| formula | space group | case | theory | remark | result | lab value |
|---|---|---|---|---|---|---|
| Na2MgSn | P63/mmc | - | DFT (r2SCAN) | - | calculated direct band gap 0.442 eV | - |
| aluminium tantalate (AlTaO4) | C2/m | - | DFT-PBEsol | - | shortest Al–X distance (X any atom) 1.820 Å | - |
| ordered Sc0.5In0.5N | R-3m | +1.6% uniaxial deformation along [0001] | DFT-PBEsol | - | mh* (harmonic average over directions) 0.409 m₀; strain energy 2.903 meV per atom; uniaxial stress (tension positive) 5.074 GPa | - |
| cubic potassium tantalum oxide | - | +1.5% uniaxial deformation along [110] | DFT-PBEsol | - | mass density 6.957 g/cm3; mean distance to the closest neighbouring atom 2.159 Å; shortest bond length from O to its first coordination sphere 1.992 Å; maximum first-shell O–neighbour separation r_max 2.004 Å; average transverse strain -0.388 % | unstrained KTaO3 (perovskite type, Pm-3m): density = 7.013 g/cm³ (X-ray cell volume) |
| Fe2NiPtB4 | Pm | - | DFT-PBEsol | - | electronic density of states near the Fermi level (within about 0.2 eV) 0.362 states/eV per atom; spin polarization P close to the Fermi level -30.66 %; maximum local spin moment 0.430 Bohr magnetons | - |
| ordered Mg0.75Zn0.25O | Pm-3m | [001]–[110] shear strain: +1.5% | WC | doubtful | mh* (harmonic average over directions) 0.941 m₀ | - |
| rutile manganese dioxide | - | - | vdW-DF | not the ground state; doubtful | electronic density of states near the Fermi level (within about 0.2 eV) 0.161 states/eV per atom; spin polarization P close to the Fermi level 96.00 % | - |
| Pb7SSe3Te3 | Cm | [100]–[010] shear strain: +4.5% | GFN1-xTB (tight binding) | doubtful: the cells may differ in a second way, such as a distortion that only some of them made, so their differences needn't come from the stated change | strain energy -9.649 meV per atom; τ 0.275 GPa | - |
| Ba2HfNbO6 | P4/mmm | - | SevenNet-0 (machine-learned potential) | - | volume 15 Å³ per atom | - |
| Cu6S2HCl | C2 | - | DFT-PBE | - | calculated direct band gap 0.753 eV | - |
| Au2CuInSn4 | Pmn21 | P = 0.5 GPa | DFT-PBEsol | - | a 4.427 Å; unit cell dimension b 10.72 Å; unit-cell edge length c 7.679 Å; mass density 9.541 g/cm3; mean distance to the closest neighbouring atom 2.725 Å; shortest bond length from Sn to its first coordination sphere 2.758 Å | - |
| ordered Hg0.25Zn0.75S0.5Te0.5 | P3m1 | -1% equibiaxial strain in (0001) | Stillinger-Weber (force field) | - | strain energy 2.624 meV per atom; ⟨σ∥⟩ (tension positive) -1.717 GPa | - |
| NaYCr3O8 | P3m1 | - | DFT (r2SCAN) | - | calculated Eg sampled on the k-grid (possibly larger than the full-zone gap, set to 0 when less than 0.1 eV) 0.00 eV | - |
| orthorhombic perovskite barium plumbate | - | - | PET-OMAD-S (machine-learned potential) | - | min. optical phonon freq. at Γ (imag. as negative) 59.07 cm^-1 | - |
| aluminum orthophosphate (AlPO4) | I-4 | - | GW (G₀W₀@PBE) | - | calculated direct band gap 8.954 eV | - |
| ordered W0.5Mo0.5Te2 | Pm | - | r²SCAN+rVV10 | doubtful: it includes the strain energy of another functional's geometry | formation energy per atom -0.2 eV/atom | - |
| Ba3B2N4 | P212121 | +1.6% biaxial strain in the (001) plane | DFT-PBEsol | - | volume 19 Å³ per atom | unstrained Ba3B2N4 (P212121): volume = 19.25 Å³/atom (diffraction) |
| ordered Mg0.75Hg0.25 | Pm-3m | fixed Mg3In cell | DFT-PBEsol | - | bulk elastic modulus 34 GPa | - |
| NiC3P4 | I-42m | - | DFT-PBEsol | - | volume 11 Å³ per atom | - |
| ordered LaNiGa1.5Al0.5 | Amm2 | +3% equibiaxial strain in (010) | r²SCAN+rVV10 | - | electronic density of states near the Fermi level (within about 0.2 eV) 0.656 states/eV per atom; strain energy 19.66 meV per atom; ⟨σ∥⟩ (tension positive) 5.106 GPa | - |
| La4SbAs3 | Pm-3m | - | AM05 | without LO-TO splitting | highest-frequency Γ mode without LO–TO splitting 162 cm^-1 | - |
| 2H-gallium(III) phosphide | - | - | PBE0@PBE | - | calculated direct band gap 2.856 eV | GaP (P63mc): band gap = 2.19 eV (nanostructure, film, 10 K, photoluminescence excitation) |
| TiRuTe | F-43m | +1.5% equibiaxial strain in (111) | DFT (r2SCAN) | - | volume 19 Å³ per atom | - |
| BaMnIrAs2 | I-4m2 | - | vdW-DF-C09 | - | formation energy per atom -0.6 eV/atom | - |